DFT results

Calculations on WRu2 [P-1] with r2SCAN+SOC yield a volume per atom of 14.5 Å^3/atom.

Calculations on InS2Sc [R3m] with PBEsol yield a volume per atom of 21.5 Å^3/atom.

With PBEsol, we obtain for Ba3Lu4O9 [R32] (+2% biaxial strain in the (0001) plane) a volume per atom of 16.4 Å^3/atom. In the lab, unstrained Ba3Lu4O9 (R3) shows a volume of 16.24 Å³/atom (diffraction).

With PBEsol, we obtain for GeSi7 [P-4m2] (-4.5% uniaxial deformation along [001]) a volume per atom of 20.0 Å^3/atom.

Calculations on cadmium oxide (CdO) [R3m] with SCAN+rVV10 yield a volume per atom of 16.3 Å^3/atom. Experimentally, CdO (Fm-3m) has a volume of 12.94 Å³/atom (diffraction).

With PBEsol, we obtain for AsGa5N4 [I-4m2] a volume per atom of 13.2 Å^3/atom.

Calculations on Cd2ZnO3 [Cc] (at 2.5 GPa) with BEEF-vdW yield a volume per atom of 15.2 Å^3/atom.

With HSE12, we obtain for AlGaO8V2 [Cm] a volume per atom of 10.9 Å^3/atom.

Calculations on Al2AsInP2 [Imm2] with SCAN+rVV10 yield a volume per atom of 22.6 Å^3/atom.

Calculations on Al2NbPt [Cmmm] with HISS yield a volume per atom of 15.4 Å^3/atom.

With LDA, we obtain for ZnAl2SnN4 [I-4] a volume per atom of 11.5 Å^3/atom.

With PBEsol, we obtain for ZrGeO4 [I41/amd] (-0.5% biaxial strain in the (001) plane) a volume per atom of 11.7 Å^3/atom. As measured, unstrained ZrGeO4 (I41/a) has a volume of 10.41 Å³/atom (diffraction).

Calculations on CGaTa2 MAX phase ((0001) plane strained biaxially by -2.4%) with HISS+SOC yield a volume per atom of 13.6 Å^3/atom.

With PBEsol, we obtain for monoclinic aluminum niobate [C2/m] (+3% uniaxial deformation along [010]) a volume per atom of 11.9 Å^3/atom.

With PBEsol, we obtain for AgSeTl [Pnma] ((010) plane strained biaxially by -1.6%) a volume per atom of 23.1 Å^3/atom. Measurements on unstrained AgSeTl (Pnma) find a volume of 25.11 Å³/atom (diffraction).

Calculations on SrPt5 [P6/mmm] with r2SCAN-L yield a volume per atom of 19.1 Å^3/atom. Experiment gives it a volume of 18.35 Å³/atom (diffraction).

With PBEsol, we obtain for CdHfN2 [I-42d] a volume per atom of 15.3 Å^3/atom.

Calculations on K2ScTe4Y [P2/m] with PBEsol+D3(BJ)-ATM yield a volume per atom of 31.2 Å^3/atom.

Calculations on AsB5N4 [I-4] with GFN1-xTB (tight binding) yield a volume per atom of 7.3 Å^3/atom.

Calculations on Cu2MgSc [Immm] with PBEsol yield a volume per atom of 15.7 Å^3/atom.

With LAK, we obtain for SiSn [R-3m] (+1% uniaxial deformation along [0001]) a volume per atom of 28.4 Å^3/atom.

With BEEF-vdW, we obtain for GaAl3N3P [Amm2] (at 5 GPa) a volume per atom of 12.7 Å^3/atom.

Calculations on Hg2Mn2S3Te [Pm] with HSEsol yield a volume per atom of 24.4 Å^3/atom.

With r²SCAN, we obtain for Ga2Ir3Sr [P6/mmm] a volume per atom of 17.7 Å^3/atom.

With r²SCAN, we obtain for C2CsS6Sc [R-3] a volume per atom of 26.6 Å^3/atom.

Calculations on BCd2 [P-3m1] with r2SCAN+SOC yield a volume per atom of 16.2 Å^3/atom.

With PBEsol, we obtain for ZnS [R3m] a volume per atom of 19.2 Å^3/atom. In the lab, ZnS (8-layer polytype, P63mc) shows a volume of 19.71 Å³/atom (diffraction).

Calculations on Al2PtRh [Fm-3m] with r2SCAN+SOC yield a volume per atom of 13.8 Å^3/atom.

With r²SCAN, we obtain for CdNaP [P4/nmm] a volume per atom of 22.0 Å^3/atom.

With r²SCAN, we obtain for BeCd4Se3Te2 [Imm2] a volume per atom of 28.7 Å^3/atom.

Calculations on BiPb2Sr [P4/mmm] ((110) plane strained biaxially by +1.6%) with vdW-DF-C09 yield a volume per atom of 31.6 Å^3/atom.

With r2SCAN+SOC, we obtain for AlLiMoOs [F-43m] a volume per atom of 13.8 Å^3/atom.